Computed values

| crystal | case | theory | result | experiment |
|---|---|---|---|---|
| zincblende InSb | uniaxial strain ε = +1.2% along [111] | PET-MAD-S 1.6 (machine-learned potential) | volume 35 Å³ per atom | unstrained InSb (F-43m): volume 34.12 Å³/atom (diffraction) |
| w-InN | - | HSE | calculated band gap 0.6 eV | band gap 0.7 eV (photoluminescence) |